r2SCAN run on MgCrMoO4 (space group C2) finished: atomic volume = 10.9 Å³/atom
r2SCAN+rVV10 run on TlTc2O8 (space group P-1) finished: atomic volume = 16.3 Å³/atom
r2SCAN run on L12 MnPt3 (space group Pm-3m) finished: atomic volume = 14.9 Å³/atom [measured: volume = 14.83 Å³/atom (diffraction)]
r2SCAN run on KMg₂V₄Si₈O₂₄ (space group P2/m, No. 10) finished: atomic volume = 12.2 Å³/atom
r2SCAN run on CaTiN2 (space group Pmmn) finished: atomic volume = 13.3 Å³/atom [measured: volume = 13.41 Å³/atom (293 K, diffraction)]
r2SCAN run on YSn₃ (space group Amm2, No. 38) finished: atomic volume = 27.0 Å³/atom
r2SCAN run on YOBr (space group Pmmn, No. 59) finished: atomic volume = 24.7 Å³/atom
r2SCAN+rVV10 run on beta-Ga2Se3 (space group Cc) finished: atomic volume = 24.6 Å³/atom [measured: volume = 24.56 Å³/atom (diffraction)]
HSE06 run on Mg₂Zn₅O₇ (space group P2₁, No. 4) finished: atomic volume = 11.9 Å³/atom
r2SCAN run on Zr9N11 (space group P2/m) finished: atomic volume = 14.1 Å³/atom
r2SCAN run on SnNb₆O₁₆ (space group C2/c, No. 15) finished: atomic volume = 12.4 Å³/atom
HSE06+D3 run on LiAlSn2S4 (space group P-1) finished: atomic volume = 21.5 Å³/atom
HSE06 run on LaNdO₃ (space group P3m1, No. 156) finished: atomic volume = 15.9 Å³/atom
r2SCAN+U run on Al₂VO₄ (space group Imma, No. 74) finished: atomic volume = 9.6 Å³/atom
r2SCAN+rVV10 run on Mg₂RuH₆ (space group Fm3̄m, No. 225) finished: atomic volume = 7.9 Å³/atom
r2SCAN run on YFe₂Si₂ (space group I4/mmm, No. 139) finished: atomic volume = 15.6 Å³/atom